Simulation summary

When RhSc (Pm-3m) is measured, the volume is 16.45 Å³/atom (diffraction). revPBE gives CsCl-type RhSc a mean atomic volume of 17 A^3/atom.